Compound  Symmetry  System  Theory  Remark  Highest-frequency Γ mode without LO–TO splitting [cm^-1]  measured
carbon dioxide  P4_2/mnm  at 2 GPa  DFT-LDA  without LO-TO splitting  2393  CO2 (alpha-CO2 (cubic), Pa-3): highest zone-centre phonon 2344 cm⁻¹ (film, 65 K, infrared transmission spectroscopy)
Ba2Ir2Al7Sn  P2/m  -  MACE-MPA-0 (machine-learned potential)  without LO-TO splitting  439  -
KBaBi  P-62m  -  N12  without LO-TO splitting  140  -
CaCdOS  P6_3mc  -  PBEsol+D3(BJ)  without LO-TO splitting  561  -
V2CrIr2CuGa2  P-4m2  -  MACE-MPA-0 (machine-learned potential)  without LO-TO splitting  227  -
ScMn3Cu12  P4/mmm  -  MACE-MPA-0 (machine-learned potential)  not the ground state; without LO-TO splitting  240  -
VMoSiC3  P3m1  -  PET-OMat-S (machine-learned potential)  without LO-TO splitting  749  -
MoAgPt  Cmmm  -  EAM (force field)  doubtful: it relaxed to a cell whose proportions differ from the given one's by over 8%; without LO-TO splitting  196  -
B2 WMo  Pm-3m  -  GGA-PBEsol  without LO-TO splitting  189  -
Sr2CdAsSb  Cmc2_1  -  PET-OMat-S (machine-learned potential)  without LO-TO splitting  158  -
Mg3Cd4Se7  R3m  -  PET-MAD-S 1.6 (machine-learned potential)  without LO-TO splitting  322  -
Ag5Au3  Amm2  -  EAM (force field)  without LO-TO splitting  166  -